We ran r²SCAN, Reuss's bound at 300 K on Y2Ni2Al (space group Immm) and found that its Reuss bulk modulus at 300 K by r2SCAN is 90.8 GPa. When monoclinic Co₃Ni₇ (space group C2/m) is calculated with r²SCAN, Reuss's bound at 300 K, the Reuss bulk modulus at 300 K by r2SCAN is 205.4 GPa. We ran r²SCAN, Reuss's bound at 300 K on δ-NiIn (space group Pm3̄m) and found that its Reuss bulk modulus at 300 K by r2SCAN is 125.9 GPa. We ran r²SCAN, Reuss's bound at 300 K on triclinic LuMoO₄ (space group P1̄) and found that its Reuss bulk modulus at 300 K by r2SCAN is 104.6 GPa. When zinc-blende CdS (space group F4̄3m) is calculated with r²SCAN, Reuss's bound at 300 K, the Reuss bulk modulus at 300 K by r2SCAN is 59.4 GPa. Measurements on CdS (P63mc) find a bulk modulus of 62 GPa. When tetragonal MnSn₂ (space group I4/mcm) is calculated with r²SCAN, Reuss's bound at 300 K, the Reuss bulk modulus at 300 K by r2SCAN is 50.2 GPa. We ran r²SCAN, Reuss's bound at 300 K on tetragonal Hf₂Si (space group I4/mcm) and found that its Reuss bulk modulus at 300 K by r2SCAN is 144.0 GPa. We ran r²SCAN, Reuss's bound at 300 K on cubic Rh₃CdB (space group Pm3̄m) and found that its Reuss bulk modulus at 300 K by r2SCAN is 192.2 GPa.